At the PET-OMat-S (machine-learned potential) level, In2BSb3 (P-3m1) shows a frequency of the lowest Γ-point optical mode (negative values denote imaginary frequencies) of 16.44 cm^-1. At the r2SCAN+rVV10 level, fcc Pb shows an atomic volume of 30.5 Å^3/atom. When it is measured, the volume is 30.32 Å³/atom (diffraction). According to SevenNet-0 (machine-learned potential), Ga$_{2}$AlAs$_{3}$ (Imm2) (uniaxial strain ∥ [010]: +0.8%) has a strain energy of 0.359 meV/atom and a uniaxial stress (tension positive) of 0.612 GPa. At the HSE06@PBE level, NaNbO$_{3}$ (Amm2) shows a calculated minimum direct band gap of 4.820 eV. As measured, NaNbO3 (Pbcm) has a smallest direct gap of 4.45 eV (295 K, spectroscopic ellipsometry). According to HSE06@PBE, ordered YIn$_{0.5}$Ga$_{0.5}$O$_{3}$ (P$\bar{6}$m2) has a calculated E$_{gap}$ of 3.89 eV. At the DFT (PBEsol) level, InGaO$_{3}$ (R$\bar{3}$) (+2.4% biaxial strain parallel to (0001), zero out-of-plane strain) shows an average electron effective mass of 0.15 mₑ. At the DFT (PBEsol) level, wurtzite GaN (P63mc) shows an elastic modulus C$_{33}$ of 383.2 GPa, an elastic modulus C$_{44}$ of 92.19 GPa, a ν$_{VRH}$ of 0.259, a calculated Vickers hardness (empirical relation) of 16.34 GPa, a longitudinal sound speed in the polycrystalline material of 7.377 km s⁻¹ and a transverse sound velocity v$_{t}$ of the polycrystalline aggregate of 4.205 km s⁻¹. Measurements on it find a C33 of 398 GPa (wurtzite), a C44 of 105 GPa (wurtzite), a Poisson's ratio of 0.255 (isotropic average of measured elastic constants), a nanoindentation hardness of 15.5 GPa (wurtzite, 300 K), a longitudinal speed of sound of 8 km/s (wurtzite) and a transverse speed of sound of 4.444 km/s (single crystal, average of measured single-crystal elastic constants). At the MACE-MPA-0 (machine-learned potential) level, Sn3GeSe4 (P4/mmm) shows an atomic volume of 26.4 Å^3/atom.